In₂SSeTe (R3m, rhombohedral) by PBE+D3(BJ) → average volume per atom 25.7 A^3/atom
Cu$_2$GaInSe$_4$ (I$\bar{4}$, tetragonal) by DFT (PBEsol) → average volume per atom 22.9 A^3/atom
Hf$_2$O$_9$Sr$_3$Zr (P4/mmm, tetragonal) by DFT (r2SCAN) → ΔH$_f$ -3.68 eV atom⁻¹
HfZrTi2O8 (Pm) by DFT (PBE) → m$_h$* (harmonic average over directions) 1.840 mₑ
GeSi$_4$Sn (P3m1, trigonal), ε = +1.5% along [1$\bar{1}$00], all other strain components zero by DFT (PBE) → strain energy 2.246 meV per atom, uniaxial tensile stress (negative in compression) 2.035 GPa
C$_7$Sn (P$\bar{4}$3m, cubic), in the GeC$_7$ lattice by GFN1-xTB (tight binding) → electron band mass 0.40 mₑ
AgPdV2F11 (P-1) by DFT (r2SCAN) → largest single-site spin moment (m$_{max}$) 1.570 Bohr magnetons
PbSSeSn (Pmm2, orthorhombic) by PET-OMat-S (machine-learned potential) → average volume per atom 28.2 A^3/atom
TaNbVN3 (P3m1), +1% uniaxial strain along [1-100] by DFT (LDA) → density of electronic states g(E) within roughly 0.2 eV on either side of the Fermi level 0.131 states/eV per atom, strain energy 1.641 meV per atom, uniaxial tensile stress (negative in compression) 5.499 GPa
Ge$_2$O$_8$SiSn (P2/m, monoclinic), (001) plane strained biaxially by -0.5% by DFT (PBEsol) → strain energy 0.600 meV per atom, average in-plane normal stress (+ tensile, − compressive) -1.729 GPa
ordered Ge$_{1.5}$Si$_{1.5}$N$_4$ (P$\bar{6}$, hexagonal), (0001) plane strained biaxially by -0.8% by HSE06@PBE → calculated band gap 4.89 eV
NbS$_4$Ti (P$\bar{6}$m2, hexagonal) by rev-vdW-DF2 → ρ 3.897 g cm⁻³, average nearest-neighbor distance 2.457 Å, lattice parameter a 3.326 Å, c-axis lattice parameter 11.97 Å, avg. NN distance at the Ti site (6 neighbors) 2.438 Å
wurtzite BP by PET-OMAD-S (machine-learned potential) → energy relative to zinc blende 14.22 meV per atom
InN$_4$Sc$_2$Y (I4/mmm, tetragonal) by PET-MAD-S 1.6 (machine-learned potential) → C$_{44}$ 127.3 GPa
cubic B$_{12}$Sc, (110) plane strained biaxially by -0.75% by DFT (LDA) (remark: doubtful) → density of electronic states g(E) within roughly 0.4 eV on either side of the Fermi level 0.079 states/eV per atom
Ba$_2$Na$_3$O$_6$V (Fddd, orthorhombic) by PBE+U → lattice parameter a 6.940 Å, lattice constant b 9.802 Å, c-axis lattice parameter 22.20 Å
ordered Sn$_{0.25}$Si$_{0.75}$ (P3m1, trigonal), ε_[1$\bar{1}$00] = +1.2%, uniaxial by DFT (LDA) → average volume per atom 22.7 A^3/atom
CLi (Immm, orthorhombic), (001) plane strained biaxially by +2.4% by DFT (PBEsol) → calculated direct band gap 3.621 eV
SeSnTeZn (R3m, rhombohedral) by DFT (PBE) → electron band mass 0.11 mₑ
TiSnSe (P3m1), on the lattice of TiSnS by DFT (PBEsol) → average nearest-neighbor distance 2.597 Å, avg. NN distance at the Se site (3 neighbors) 2.468 Å
AlB$_3$N$_4$ (Imm2, orthorhombic), 2 GPa by SevenNet-0+D3(BJ) (machine-learned potential) → average volume per atom 9.2 A^3/atom
Li4Fe4As3Bi (P4mm), no spin by DFT (PBE) → density of electronic states g(E) within roughly 0.4 eV on either side of the Fermi level 0.675 states/eV per atom
ordered W$_{0.5}$Mo$_{0.5}$Te$_2$ (P$\bar{6}$m2, hexagonal) by r2SCAN+rVV10 → electron band mass 0.48 mₑ
TaTi2VO8 (Pmmm) by BLYP → density of electronic states g(E) within roughly 0.4 eV on either side of the Fermi level 0.397 states/eV per atom, spin polarisation in the vicinity of the Fermi level 66.10 %, largest single-site spin moment (m$_{max}$) 1.473 Bohr magnetons
CaCrF4 (I4/mcm), spins ferromagnetic by DFT (r2SCAN) (remark: doubtful: it includes the strain energy of another functional's geometry) → ΔH$_f$ -3.50 eV atom⁻¹
MoSe$_2$Te$_2$W (P$\bar{6}$m2, hexagonal) by optB88-vdW (remark: doubtful: the gap is so narrow that the bands may be inverted) → m$_h$* (harmonic average over directions) 0.662 mₑ
GeIrNi (P4/nmm, tetragonal) by DFT (PBEsol) → ρ 13.72 g cm⁻³, average nearest-neighbor distance 2.391 Å, lattice parameter a 3.586 Å, c-axis lattice parameter 6.091 Å, avg. NN distance at the Ni site (12 neighbors) 2.562 Å
AlTiBi₂O₆ (Fm-3m), at a pressure of 9 GPa by DFT (PBE) → average volume per atom 11.2 A^3/atom
rutile HfO$_2$ by PW91 → average volume per atom 12.7 A^3/atom [experimental value: HfO2 (P21/c): volume 11.53 Å³/atom (diffraction)]
wurtzite CdSe (P63mc), -1.5% uniaxial strain along [11-20] by Stillinger-Weber (force field) → lowest optical-branch frequency at the BZ center (negative for an imaginary mode) 73.54 cm⁻¹
Al$_4$Au$_4$BaZr (P4mm, tetragonal) by optB88-vdW → density of electronic states g(E) within roughly 0.2 eV on either side of the Fermi level 0.516 states/eV per atom
O2-LiCoO2 (P63mc), -2.25% biaxial strain in the (0001) plane by DFT (PBEsol) → lowest optical-branch frequency at the BZ center (negative for an imaginary mode) 75.49 cm⁻¹